DFT results

With PBEsol, we obtain for A15 V3Ge (Pm-3n) (+1.5% uniaxial strain along [110]) an average volume per atom of 13 Å³ per atom. In the lab, unstrained V3Ge (Pm-3n) shows a volume of 13.55 Å³/atom (diffraction).
Calculations on orthorhombic PbBF5 (Pmn21) with HSE06+BSE yield an electron–hole binding energy of the lowest direct excitonic state of 1.508 eV, an EX (lowest bright state) of 5.621 eV, a strong-absorption onset (α = 10 μm⁻¹) of 5.417 eV, a 589 nm reflectivity of 8.034 % and an optical constant n at 589 nm of 1.791.
With r2SCAN, we obtain for rhombohedral K4CuCl5 (R3m) a calculated direct band gap of 1.442 eV.
Calculations on TaMo3Ni2Co2 (Fmm2) with PBEsol yield a formation enthalpy of -0.1 eV/atom.
Calculations on monoclinic Bi2AlS4I (C2/m) with r2SCAN yield an average volume per atom of 26 Å³ per atom.
Calculations on monoclinic CoAg4Al3 (Pm) (using the CoAg4Cu3 cell parameters) with PBEsol yield a mean nearest-neighbour (NN) spacing of 2.553 Å and an average nearest-neighbor distance at the 12-coordinate Al site of 2.697 Å.
Calculations on cubic HfZrAl4 (F-43m) with r2SCAN yield a formation enthalpy of -0.6 eV/atom.
Calculations on monoclinic C2H5F6N2Bi (P21/c) with r2SCAN+D3(BJ) yield a formation enthalpy of -1.1 eV/atom.